Calculated properties

| Compound | Symmetry | Method | Result | experiment |
|---|---|---|---|---|
| Ge1 Mg2 O4 | No. 227 | first-order quasi-harmonic phonons in HSE06 (with r²SCAN's k-mesh correction) | HSE06 volume at 300 K including vibrational effects 10.14 A^3/atom; degree of cancellation of the positive part of the thermal expansion by negative-γ phonon modes at 300 K with the HSE06 hybrid functional 0.00 % | volume 10.01 Å³/atom (diffraction) |
| InAl2N3 | Cmc21 | first-order quasi-harmonic phonons in HSE06 (with r²SCAN's k-mesh correction) | HSE06 volume at 300 K including vibrational effects 11.90 A^3/atom; degree of cancellation of the positive part of the thermal expansion by negative-γ phonon modes at 300 K with the HSE06 hybrid functional 2 % | - |
| rhombohedral Al4C3 | R-3m | first-order quasi-harmonic phonons in HSE06 (with r²SCAN's k-mesh correction) | HSE06 volume at 300 K including vibrational effects 11.55 A^3/atom; degree of cancellation of the positive part of the thermal expansion by negative-γ phonon modes at 300 K with the HSE06 hybrid functional 0.00 % | volume 11.42 Å³/atom (diffraction) |
| Ga1 Mg2 N4 P1 | No. 31 | first-order quasi-harmonic phonons in HSE06 (with r²SCAN's k-mesh correction) | HSE06 volume at 300 K including vibrational effects 11.06 A^3/atom; degree of cancellation of the positive part of the thermal expansion by negative-γ phonon modes at 300 K with the HSE06 hybrid functional 0.00 % | - |
| Ga8 Ni1 Sc2 | No. 123 | first-order quasi-harmonic phonons in HSE06 (with r²SCAN's k-mesh correction) | HSE06 volume at 300 K including vibrational effects 16.74 A^3/atom; degree of cancellation of the positive part of the thermal expansion by negative-γ phonon modes at 300 K with the HSE06 hybrid functional 0.00 % | - |
| chalcopyrite MgGeAs₂ | - | first-order quasi-harmonic phonons in HSE06 (with r²SCAN's k-mesh correction) | HSE06 volume at 300 K including vibrational effects 24.84 A^3/atom; degree of cancellation of the positive part of the thermal expansion by negative-γ phonon modes at 300 K with the HSE06 hybrid functional 26 % | - |
| Mg2 Te3 Zn1 | No. 9 | first-order quasi-harmonic phonons in HSE06 (with r²SCAN's k-mesh correction) | HSE06 volume at 300 K including vibrational effects 32.37 A^3/atom; degree of cancellation of the positive part of the thermal expansion by negative-γ phonon modes at 300 K with the HSE06 hybrid functional 34 % | - |
| α-PbO2-type SnO₂ | - | first-order quasi-harmonic phonons in HSE06 (with r²SCAN's k-mesh correction) | HSE06 volume at 300 K including vibrational effects 11.88 A^3/atom; degree of cancellation of the positive part of the thermal expansion by negative-γ phonon modes at 300 K with the HSE06 hybrid functional 4 % | SnO2 (P42/mnm): volume 11.92 Å³/atom (diffraction) |
| scheelite-type YAsO₄ | - | first-order quasi-harmonic phonons in HSE06 (with r²SCAN's k-mesh correction) | HSE06 volume at 300 K including vibrational effects 11.75 A^3/atom; degree of cancellation of the positive part of the thermal expansion by negative-γ phonon modes at 300 K with the HSE06 hybrid functional 0.00 % | YAsO4 (I41/amd): volume 12.40 Å³/atom (diffraction) |
| O4 Pr1 V1 | No. 141 | first-order quasi-harmonic phonons in HSE06 (with r²SCAN's k-mesh correction) | HSE06 volume at 300 K including vibrational effects 14.88 A^3/atom; degree of cancellation of the positive part of the thermal expansion by negative-γ phonon modes at 300 K with the HSE06 hybrid functional 17 % | - |
| B2 Mo1 Ti1 | No. 38 | first-order quasi-harmonic phonons in HSE06 (with r²SCAN's k-mesh correction) | HSE06 volume at 300 K including vibrational effects 10.20 A^3/atom; degree of cancellation of the positive part of the thermal expansion by negative-γ phonon modes at 300 K with the HSE06 hybrid functional 0.00 % | - |
| La2RuRh4B4 | Fmmm | first-order quasi-harmonic phonons in HSE06 (with r²SCAN's k-mesh correction) | HSE06 volume at 300 K including vibrational effects 14.15 A^3/atom; degree of cancellation of the positive part of the thermal expansion by negative-γ phonon modes at 300 K with the HSE06 hybrid functional 0.00 % | - |
| RhGe | Pnma | first-order quasi-harmonic phonons in HSE06 (with r²SCAN's k-mesh correction) | HSE06 volume at 300 K including vibrational effects 14.94 A^3/atom; degree of cancellation of the positive part of the thermal expansion by negative-γ phonon modes at 300 K with the HSE06 hybrid functional 0.00 % | volume 15.01 Å³/atom (diffraction) |
| Hf1 Mg1 O3 | No. 148 | first-order quasi-harmonic phonons in HSE06 (with r²SCAN's k-mesh correction) | HSE06 volume at 300 K including vibrational effects 11.63 A^3/atom; degree of cancellation of the positive part of the thermal expansion by negative-γ phonon modes at 300 K with the HSE06 hybrid functional 0.00 % | - |
| NaBC | P63/mmc | first-order quasi-harmonic phonons in HSE06 (with r²SCAN's k-mesh correction) | HSE06 volume at 300 K including vibrational effects 9.60 A^3/atom; degree of cancellation of the positive part of the thermal expansion by negative-γ phonon modes at 300 K with the HSE06 hybrid functional 0.00 % | - |
| MgZnS2 | P-4m2 | first-order quasi-harmonic phonons in HSE06 (with r²SCAN's k-mesh correction) | HSE06 volume at 300 K including vibrational effects 21.53 A^3/atom; degree of cancellation of the positive part of the thermal expansion by negative-γ phonon modes at 300 K with the HSE06 hybrid functional 20 % | - |
| chalcopyrite AgAlTe₂ | - | first-order quasi-harmonic phonons in HSE06 (with r²SCAN's k-mesh correction) | HSE06 volume at 300 K including vibrational effects 31.08 A^3/atom; degree of cancellation of the positive part of the thermal expansion by negative-γ phonon modes at 300 K with the HSE06 hybrid functional 15 % | volume 29.31 Å³/atom (diffraction) |
| Al1 N1 | - | first-order quasi-harmonic phonons in HSE06 (with r²SCAN's k-mesh correction) | HSE06 volume at 300 K including vibrational effects 10.46 A^3/atom; degree of cancellation of the positive part of the thermal expansion by negative-γ phonon modes at 300 K with the HSE06 hybrid functional 3 % | volume 10.43 Å³/atom (diffraction) |
| Mg1 O3 Zr1 | No. 161 | first-order quasi-harmonic phonons in HSE06 (with r²SCAN's k-mesh correction) | HSE06 volume at 300 K including vibrational effects 11.58 A^3/atom; degree of cancellation of the positive part of the thermal expansion by negative-γ phonon modes at 300 K with the HSE06 hybrid functional 0.00 % | - |
| Mg1 Se4 Zn3 | No. 215 | first-order quasi-harmonic phonons in HSE06 (with r²SCAN's k-mesh correction) | HSE06 volume at 300 K including vibrational effects 24.15 A^3/atom; degree of cancellation of the positive part of the thermal expansion by negative-γ phonon modes at 300 K with the HSE06 hybrid functional 19 % | - |
| AlSiCN | Pmc21 | first-order quasi-harmonic phonons in HSE06 (with r²SCAN's k-mesh correction) | HSE06 volume at 300 K including vibrational effects 10.47 A^3/atom; degree of cancellation of the positive part of the thermal expansion by negative-γ phonon modes at 300 K with the HSE06 hybrid functional 0.00 % | - |
| InO | I4/mmm | first-order quasi-harmonic phonons in HSE06 (with r²SCAN's k-mesh correction) | HSE06 volume at 300 K including vibrational effects 18.34 A^3/atom; degree of cancellation of the positive part of the thermal expansion by negative-γ phonon modes at 300 K with the HSE06 hybrid functional 7 % | - |
| zircon (ZrSiO₄) | - | first-order quasi-harmonic phonons in HSE06 (with r²SCAN's k-mesh correction) | HSE06 volume at 300 K including vibrational effects 10.96 A^3/atom; degree of cancellation of the positive part of the thermal expansion by negative-γ phonon modes at 300 K with the HSE06 hybrid functional 14 % | volume 10.86 Å³/atom (diffraction) |
| As3 Mg2 P1 Si2 | No. 5 | first-order quasi-harmonic phonons in HSE06 (with r²SCAN's k-mesh correction) | HSE06 volume at 300 K including vibrational effects 22.86 A^3/atom; degree of cancellation of the positive part of the thermal expansion by negative-γ phonon modes at 300 K with the HSE06 hybrid functional 28 %; coefficient of thermal expansion αa at 300 K calculated with the HSE06 hybrid functional -2.3 ppm/K; axial TEC (1/b)(db/dT) at 300 K from HSE06 9.1 ppm/K; HSE06 linear thermal expansivity parallel to c at T = 300 K 8.5 ppm/K; CLTE in the direction of lowest expansion (HSE06, 300 K) -5.1 ppm/K | - |